compound & symmetry & system & method & remark & result & experimental value \\
\hline
CdZnAsH & R-3m, No. 166 & - & TASK & - & calculated minimum vertical band gap 1.893 eV & - \\
Bi$_2$S$_2$Se & Immm, No. 71 & - & MS-B86bl & - & m$_e$* 0.17 m0 & - \\
MoRu$_2$Zn & Fm-3m, No. 225 & - & DFT-r2SCAN & - & C$_{44}$ 121.6 GPa; isotropic Poisson ratio (VRH) 0.322; polycrystalline longitudinal sound velocity 6.142 km s⁻¹; transverse elastic wave velocity in the polycrystal 3.151 km s⁻¹; Debye characteristic temperature from elastic data 436.0 K & - \\
Y$_6$Ga$_2$O & Fm-3m, No. 225 & - & DFT-HSE06 & - & density of states within about 0.2 eV of the Fermi energy 0.670 states/eV per atom & - \\
CuSn$_4$ & P3$_1$21, No. 152 & - & DFT-HSE06 & - & calculated band gap 0.00 eV & - \\
Zr$_6$N$_6$TeS$_2$ & P-31m, No. 162 & - & DFT-PBEsol & - & incompressibility 160 GPa & - \\
Cs$_3$Rb$_2$CuBiSb & R3m, No. 160 & - & DFT-r2SCAN & - & m$_e$* 0.20 m0 & - \\
Kr & Fm-3m & at 8 GPa & RS-DDH+SOC & - & calculated band gap 10.82 eV & Kr (solid) at ambient pressure: band gap 11.6 eV (direct) \\
RbLaV2O6 & Fm-3m & - & PET-OMat-S (machine-learned potential) & - & volume 12.1 Å³ per atom & - \\
PtCo8 & I4/mmm & - & GAM & - & density of states within about 0.2 eV of the Fermi energy 1.103 states/eV per atom; electron spin polarization in an energy window around E$_F$ -76.13 %; highest spin moment of any atom 1.864 μ_B & - \\
NaGaCr$_2$O$_8$ & C2/m, No. 12 & - & DFT-HSE06 & - & lattice constant a 8.576 Å; b-axis lattice constant 5.447 Å; length of lattice vector c 6.952 Å; mass density 3.321 g/cm³; average distance from each atom to its closest neighbor 1.719 Å; β (conventional cell) 89.89 ° & - \\
GaAlCo$_6$Si$_4$ & P6/mmm & - & HISS & doubtful & total magnetic moment per atom 0.22 μB per atom & - \\
CoReO4 & Cmmm & - & DFT-r2SCAN & - & density of states within about 0.2 eV of the Fermi energy 0.370 states/eV per atom & - \\
Co4IrNiAl2 & Cmmm & - & r2SCAN-L & - & density of states within about 0.2 eV of the Fermi energy 1.148 states/eV per atom; electron spin polarization in an energy window around E$_F$ -36.98 %; highest spin moment of any atom 1.092 μ_B & - \\
Na2ThSb2 & P-3m1 & - & DFT-PBEsol & - & incompressibility 37 GPa & - \\
tungsten ditelluride (WTe$_2$) & P6$_3$mc, No. 186 & cell parameters taken from PtTe$_2$ & r2SCAN+rVV10 & - & average distance from each atom to its closest neighbor 2.770 Å; ⟨d$_{NN}$⟩ (W site, 6-fold coordination) 2.772 Å & - \\
Mg$_6$TeSe$_5$ & C2/m, No. 12 & - & DFT-PBEsol & - & formation energy per atom -1.17 eV per atom & - \\
molybdenum disilicide (MoSi$_2$) & Cmcm, No. 63 & - & DFT-r2SCAN & - & volume 13.6 Å³ per atom & MoSi2 (I4/mmm): volume 13.42 Å³/atom (diffraction) \\
iridium diboride (IrB$_2$) & Pmmn, No. 59 & at a pressure of 10 GPa & optB88-vdW & - & density of states within about 0.2 eV of the Fermi energy 0.266 states/eV per atom & - \\
K$_2$CdSnI$_6$ & R3, No. 146 & -2% (0001) biaxial strain & DFT-HSE06 & - & calculated band gap 1.84 eV & - \\
Hf$_2$Rh$_2$Zn & Immm, No. 71 & cell parameters taken from Hf$_2$Co$_2$Zn & DFT-r2SCAN & - & density of states within about 0.2 eV of the Fermi energy 0.702 states/eV per atom & - \\
AgAl$_2$AsSe$_2$ & I-4m2, No. 119 & - & PET-OMat-S (machine-learned potential) & - & formation energy per atom -0.55 eV per atom & - \\
C$_{18}$H$_{10}$F$_6$ & P-1, No. 2 & at a pressure of 6 GPa & HSE06+D3 & - & calculated minimum vertical band gap 1.564 eV & - \\
Li$_2$CaGe & Fm-3m, No. 225 & - & DFT-PBEsol & - & isotropic Poisson ratio (VRH) 0.195; polycrystalline longitudinal sound velocity 5.190 km s⁻¹; transverse elastic wave velocity in the polycrystal 3.196 km s⁻¹; Debye characteristic temperature from elastic data 404.2 K & - \\
CrPd5Cu2 & I4/mmm & on the lattice of CrNi5Cu2 & DFT-r2SCAN & - & C$_{13}$ 466.7 GPa; C$_{33}$ 601.4 GPa; C$_{44}$ 224.2 GPa; highest spin moment of any atom 2.678 μ_B; isotropic Poisson ratio (VRH) 0.366; polycrystalline longitudinal sound velocity 7.391 km s⁻¹ & - \\
H$_4$GeNBr$_3$ & R3, No. 146 & - & r2SCAN+D3(BJ) & - & strong optical absorption onset E$_{onset}$ at 10 μm⁻¹ 2.647 eV; reflectance R at λ = 589 nm 16.27 %; 589 nm refractive index 2.352; 589 nm extinction coefficient 0.022; 193 nm refractive index 1.858; 193 nm extinction coefficient 0.970 & - \\
Hf3Pd5 & P4/mmm & - & DFT-PBEsol & - & C$_{33}$ 292.4 GPa; C$_{44}$ 58.60 GPa; isotropic Poisson ratio (VRH) 0.356; polycrystalline longitudinal sound velocity 4.388 km s⁻¹; transverse elastic wave velocity in the polycrystal 2.074 km s⁻¹; Debye characteristic temperature from elastic data 271.6 K & - \\
HgZn3S4 & P3m1 & +2% biaxial strain in the (0001) plane, other dimensions held & Stillinger-Weber (force field) & - & energy relative to the unstrained structure 10.05 meV per atom; ⟨σ$_∥$⟩ (tension positive) 3.766 GPa & - \\
Mg$_2$AlBiO$_6$ & R3, No. 146 & - & DFT-PBEsol & - & m$_e$* 0.38 m0 & - \\
TlBr$_2$I & P6$_3$/mmc, No. 194 & - & DFT-HSE06 & - & formation energy per atom -0.59 eV per atom & - \\
Ti4MoSi3 & Cmmm & at 8 GPa & DFT (LDA) & - & density of states within about 0.2 eV of the Fermi energy 0.863 states/eV per atom & - \\
Fe$_4$Co$_3$Ni & I4/mmm, No. 139 & - & SOGGA11 & doubtful: it includes the strain energy of another functional's geometry & formation energy per atom 0.06 eV per atom & - \\